Computed values

SCAN predicts that copper magnesium tin sulfide (space group P-3m1) (at p = 6 GPa) has a density of electronic states g(E) within roughly 0.2 eV on either side of the Fermi level of 0.448 states/eV per atom.

As measured, CuTe2I (P21/c) has a volume of 30.99 Å³/atom (diffraction). r2SCAN+D3(BJ) gives CuTe2I (space group P2_1/c) a volume of 31 Å3/atom.

r2SCAN+D3(BJ) predicts that moschelite (HgI) (space group I4/mmm) (+1.5% uniaxial strain along [100], other dimensions held) has a ΔE vs. the undeformed cell of 0.337 meV per atom and a uniaxial stress (tension positive) of 0.220 GPa.

PBE+U predicts that CsMn3As5O19 (space group Cm) has a cell parameter a of 9.495 Å, a unit-cell parameter b of 14.71 Å, a cell length c of 6.452 Å and a ∠(a, c) of the conventional cell of 103.3 degrees.

r²SCAN gives ordered Cd0.5Zn0.5Se0.75Te0.25 (space group Cm) (under biaxial strain of -4.5% in the (001) plane) a mean in-plane normal stress in the tension-positive convention of -3.576 GPa.

CHGNet 0.3.0 (machine-learned potential) gives Ga4SbN3 (space group P-43m) a volume of 16 Å3/atom.

When ScF3 (Pm-3m) is measured, the volume is 16.15 Å³/atom (300 K, diffraction). r²SCAN gives scandium fluoride (space group P-3m1) a volume of 12 Å3/atom.

In experiments on unstrained MgSiN2 (Pna21), the bulk modulus is 184 GPa (powder). PBE+D3(BJ) gives magnesium silicon nitride (space group R3m) (lattice fixed to that of MgGeN2) a bulk elastic modulus of 89 GPa.

DFT-LDA gives zeta′-Au5Sn (under biaxial strain of +1.6% in the (10-10) plane) a density of electronic states g(E) within roughly 0.2 eV on either side of the Fermi level of 0.257 states/eV per atom and a mean in-plane normal stress in the tension-positive convention of 3.090 GPa.

GGA-PBE gives FeSi-type ruthenium monosilicide (at p = 1.5 GPa) a volume of 13 Å3/atom.

GGA-PBE gives NiCrO4 (space group Cmcm) (+0.5% uniaxial strain along [100]) a magnetic moment per atom of 0.3 Bohr magnetons per atom.

r²SCAN gives Ba2TiSnO6 (space group P4/mmm) (uniaxial strain ε = -1.2% along [001]) a volume of 13 Å3/atom.

rev-vdW-DF2 predicts that ordered Si3.5Ge0.5C3 (space group R3m) has an E_form of -0.1 eV atom⁻¹.

HSE06@PBE gives ordered Mg0.25Cd0.25Zn0.5Se (space group Cm) a calculated band gap Eg of 2.3 eV.

MACE-MPA-0 (machine-learned potential) predicts that CdSnSi2O7 (space group C2) has a bulk elastic modulus of 146 GPa.

GFN1-xTB (tight binding) predicts that ordered Ge0.5Si2.5N4 (space group Pm) (under biaxial strain of -0.75% in the (001) plane) has a hole effective mass (harmonic mean over directions) of 1.865 m_e, a ΔE vs. the undeformed cell of 1.309 meV per atom and a mean in-plane normal stress in the tension-positive convention of -2.438 GPa.

MACE-MPA-0 (machine-learned potential) predicts that Mg2Co3Ni3C2 (space group P-4m2) (-1.5% biaxial strain in the (001) plane) has a ΔE vs. the undeformed cell of 5.091 meV per atom and a mean in-plane normal stress in the tension-positive convention of -5.121 GPa.

As measured, ZnO (P63mc) has a volume of 11.90 Å³/atom (293 K, diffraction). GGA-PBE predicts that rock salt zinc oxide (space group Fm-3m) has a volume of 10 Å3/atom.

GGA-PBEsol predicts that TaInS2 (space group P-6m2) (uniaxial strain ε = +0.5% along [1-100]) has a cell parameter a of 3.285 Å, a cell length c of 8.700 Å, a density ρ of 7.372 g cm⁻³, a mean nearest-neighbor separation of 2.537 Å, a distance from indium to the closest atom in its first coordination shell of 2.791 Å and a maximum distance from In to its first-shell neighbors of 2.791 Å.

GGA-PBE gives Ba2TiRuO6 (space group Fm-3m) (shear strain of +1.5% between the [110] and [001] directions) a magnetic moment per atom of 0.2 Bohr magnetons per atom.

GGA-PBE predicts that ordered W0.5Mo0.5O3 (space group Amm2) has a cell parameter a of 7.449 Å, a unit-cell parameter b of 5.560 Å, a cell length c of 5.598 Å, a density ρ of 5.383 g cm⁻³, a mean nearest-neighbor separation of 1.799 Å and a distance from oxygen to the closest atom in its first coordination shell of 1.740 Å.

LAK predicts that Ge2SiC (space group P-4m2) (-1% biaxial strain in the (100) plane) has a volume of 17 Å3/atom.

PBE+U gives Mg2VCr2O8 (space group Cmce) a magnetic moment per atom of 0.4 Bohr magnetons per atom.

r²SCAN gives Ta5TiC6 (space group C2/m) (under biaxial strain of -3% in the (001) plane) a density of electronic states g(E) within roughly 0.4 eV on either side of the Fermi level of 0.294 states/eV per atom, a ΔE vs. the undeformed cell of 43.22 meV per atom and a mean in-plane normal stress in the tension-positive convention of -21.66 GPa.

DFT-LDA gives Fe3NiB2 (space group Fmm2) (shear strain of +3.38% between the [001] and [100] directions) a density of electronic states g(E) within roughly 0.2 eV on either side of the Fermi level of 0.989 states/eV per atom, a spin polarization near the Fermi level of -21.35 % and a max. atomic spin moment ms of 1.753 μ_B.

r²SCAN gives KYZr2O6 (space group Amm2) an E_form of -3.5 eV atom⁻¹.

GGA-PBE gives CaMnBi2 (space group I-4m2) (uniaxial strain ε = +1.5% along [100]) a magnetic moment per atom of 0.0 Bohr magnetons per atom.

AM05 predicts that ordered In0.75Al0.25P0.5As0.5 (space group C2) has a calculated band gap Eg of 0.6 eV.

DFT-LDA gives Ag2Ga (space group P-62m) a volume of 16 Å3/atom.

MACE-MPA-0 (machine-learned potential) gives ordered Mo0.25W0.75Si2 (space group C2/m) a bulk elastic modulus of 295 GPa.

When unstrained MgS (rock salt, Fm-3m) is measured, the static permittivity is 11. GGA-PBE gives magnesium sulfide (space group P3m1) (under biaxial strain of -1% in the (0001) plane) a static εr of 7.

PBE+D3(BJ) gives ScSb3Se4Te2 (space group R3m) (-1% biaxial strain in the (0001) plane) a volume of 27 Å3/atom.